Simulation summary

ordered In0.75Ga0.25P (space group No. 38) / PET-OMat-S (machine-learned potential) / shear modulus (Hill average): 33.01 GPa / Young's modulus (Hill average): 84.20 GPa / Poisson's ratio (Hill average): 0.275 / Vickers hardness (empirical estimate): 4.985 GPa / longitudinal speed of sound in a polycrystal: 4.884 km/s / transverse speed of sound in a polycrystal: 2.719 km/s
GaScO3 (space group No. 148) / DFT-LDA / shear modulus (Hill average): 87.16 GPa / Young's modulus (Hill average): 230.7 GPa / elastic constant C11: 364.3 GPa / elastic constant C12: 190.3 GPa / elastic constant C13: 139.4 GPa
Fe7Mn (space group Cmmm) / PET-OMat-S (machine-learned potential) / shear modulus (Hill average): 81.02 GPa / Young's modulus (Hill average): 203.9 GPa / Poisson's ratio (Hill average): 0.258 / longitudinal speed of sound in a polycrystal: 5.516 km/s / transverse speed of sound in a polycrystal: 3.148 km/s / elastic Debye temperature: 463.9 K
In3PAsSb (space group No. 44) / r2SCAN+D3(BJ) / shear modulus (Hill average): 27.52 GPa / Young's modulus (Hill average): 71.24 GPa / Poisson's ratio (Hill average): 0.294 / Vickers hardness (empirical estimate): 4.156 GPa / longitudinal speed of sound in a polycrystal: 4.173 km/s
SnVS4 (space group No. 65) / PET-OMat-S (machine-learned potential) / shear modulus (Hill average): 33.70 GPa / Young's modulus (Hill average): 88.28 GPa / Poisson's ratio (Hill average): 0.310 / longitudinal speed of sound in a polycrystal: 5.585 km/s / transverse speed of sound in a polycrystal: 2.931 km/s / elastic Debye temperature: 353.6 K
ordered InP0.75As0.25 (space group No. 6) / PET-MAD-S 1.6+D3(BJ) (machine-learned potential) / shear modulus (Hill average): 28.64 GPa / Young's modulus (Hill average): 74.88 GPa / Poisson's ratio (Hill average): 0.307 / Vickers hardness (empirical estimate): 4.324 GPa / longitudinal speed of sound in a polycrystal: 4.535 km/s / transverse speed of sound in a polycrystal: 2.391 km/s
Al2MgO4 (space group No. 227), using the MgRh2O4 cell parameters / MACE-MPA-0 (machine-learned potential) / shear modulus (Hill average): 70.45 GPa / Young's modulus (Hill average): 165.1 GPa / elastic constant C11: 132.7 GPa / elastic constant C12: 59.23 GPa / elastic constant C44: 108.8 GPa; vs lab value: unstrained Al2MgO4 (Fd-3m): Young's modulus 260 GPa (ceramic), C44 153 GPa (298 K); unstrained Al2MgO4 (spinel, Fd-3m): shear modulus 109 GPa, C11 279 GPa (single crystal, 298 K), C12 155.4 GPa (single crystal, 298 K, adiabatic, synthetic crystal, ultrasonic pulse-echo-overlap)
ZnSiSe3 (space group R3c), on the lattice of ZnSiS3 / GGA-PBE / shear modulus (Hill average): 38.81 GPa / Young's modulus (Hill average): 107.1 GPa / elastic constant C11: 214.4 GPa / elastic constant C12: 135.0 GPa / elastic constant C13: 111.8 GPa
NaO3 (space group No. 140) / SevenNet-l3i5 (machine-learned potential) / shear modulus (Hill average): 11.40 GPa / Young's modulus (Hill average): 30.63 GPa / elastic constant C11: 68.61 GPa / elastic constant C12: 31.76 GPa / elastic constant C13: 9.48 GPa / elastic constant C33: 59.53 GPa
γ-In2S3 (space group No. 164) / PET-OMat-S+D3(BJ) (machine-learned potential) / shear modulus (Hill average): 21.78 GPa / Young's modulus (Hill average): 55.41 GPa / elastic constant C11: 114.3 GPa / elastic constant C12: 40.78 GPa / elastic constant C13: 18.27 GPa / elastic constant C33: 39.87 GPa
PtTiSi (space group No. 216), using the TiNiSi cell parameters / PBE+SOC / shear modulus (Hill average): 84.59 GPa / Young's modulus (Hill average): 233.6 GPa / elastic constant C11: 402.5 GPa / elastic constant C12: 288.3 GPa / elastic constant C44: 110.1 GPa
CaSrZr2O6 (space group P4/mmm) / rigid-ion Morse (force field) / shear modulus (Hill average): 98.66 GPa / Young's modulus (Hill average): 251.0 GPa / energy relative to the Amm2 structure: 3.17 meV/atom
Sn2CoCu4Ag (space group No. 160) / PET-OMat-S (machine-learned potential) / shear modulus (Hill average): 16.14 GPa / Young's modulus (Hill average): 46.18 GPa / elastic constant C11: 164.0 GPa / elastic constant C12: 99.70 GPa / elastic constant C13: 76.35 GPa / elastic constant C33: 167.7 GPa
Ge2N2O (space group No. 36), using the Ti2N2O cell parameters / MACE-MPA-0 (machine-learned potential) / shear modulus (Hill average): 46.91 GPa / Young's modulus (Hill average): 110.0 GPa / Poisson's ratio (Hill average): 0.172 / longitudinal speed of sound in a polycrystal: 5.637 km/s / transverse speed of sound in a polycrystal: 3.546 km/s / elastic Debye temperature: 453.3 K
layered RhLiO2 / MACE-MPA-0 (machine-learned potential) / shear modulus (Hill average): 41.39 GPa / Young's modulus (Hill average): 111.2 GPa / elastic constant C11: 205.9 GPa / elastic constant C12: 115.6 GPa / elastic constant C13: 69.32 GPa / elastic constant C33: 167.8 GPa
half-Heusler PtYSb / r²SCAN / shear modulus (Hill average): 52.81 GPa / Young's modulus (Hill average): 136.2 GPa / elastic constant C11: 177.8 GPa / elastic constant C12: 72.97 GPa / elastic constant C44: 53.07 GPa
RuNiGe4 (space group R-3m) / MACE-MPA-0 (machine-learned potential) / shear modulus (Hill average): 26.34 GPa / Young's modulus (Hill average): 73.72 GPa / elastic constant C11: 150.3 GPa / elastic constant C12: 101.9 GPa / elastic constant C13: 105.5 GPa / elastic constant C33: 180.2 GPa
TiHfC (space group No. 160) / MACE-MPA-0 (machine-learned potential) / shear modulus (Hill average): 62.77 GPa / Young's modulus (Hill average): 164.3 GPa / elastic constant C11: 296.3 GPa / elastic constant C12: 100.1 GPa / elastic constant C13: 75.45 GPa / elastic constant C33: 214.6 GPa
Hf2TiSe6 (space group P-3m1), on the lattice of Hf2ZrSe6 / PBE+D3(BJ) / shear modulus (Hill average): 22.31 GPa / Young's modulus (Hill average): 52.39 GPa / elastic constant C11: 100.1 GPa / elastic constant C12: 16.03 GPa / elastic constant C13: 5.29 GPa / elastic constant C33: 30.04 GPa
Al3AsSb2 (space group P3m1) / GGA-PBEsol / shear modulus (Hill average): 30.53 GPa / Young's modulus (Hill average): 77.97 GPa / elastic constant C11: 102.3 GPa / elastic constant C12: 39.37 GPa / elastic constant C13: 29.80 GPa
VPtNi (space group Pmmm) / MACE-MPA-0 (machine-learned potential) / shear modulus (Hill average): 99.00 GPa / Young's modulus (Hill average): 260.5 GPa
ScAlN2 (space group R-3m), on the lattice of InAlN2 / PET-OMAD-S (machine-learned potential) / shear modulus (Hill average): 115.0 GPa / Young's modulus (Hill average): 280.3 GPa / elastic constant C11: 382.8 GPa / elastic constant C12: 90.72 GPa / elastic constant C13: 32.81 GPa / elastic constant C33: 415.9 GPa
CuAu-ordered In0.5Ga0.5Sb / MACE-MPA-0 (machine-learned potential) / shear modulus (Hill average): 21.03 GPa / Young's modulus (Hill average): 54.60 GPa / elastic constant C11: 78.92 GPa / elastic constant C12: 18.05 GPa / elastic constant C13: 37.15 GPa / elastic constant C33: 63.52 GPa
TiO2 (space group No. 136), using the SnO2 cell parameters / rigid-ion Morse (force field) / shear modulus (Hill average): 66.26 GPa / Young's modulus (Hill average): 165.1 GPa / elastic constant C11: 184.9 GPa / elastic constant C12: 24.16 GPa / elastic constant C13: 89.03 GPa / elastic constant C33: 244.7 GPa; vs lab value: unstrained TiO2 (P42/mnm): C11 269 GPa, C13 147 GPa (single crystal, 300 K); unstrained TiO2 (rutile, P42/mnm): shear modulus 111 GPa, Young's modulus 283 GPa (ceramic), C12 176 GPa (single crystal, 293 K), C33 483.95 GPa (single crystal, 298 K)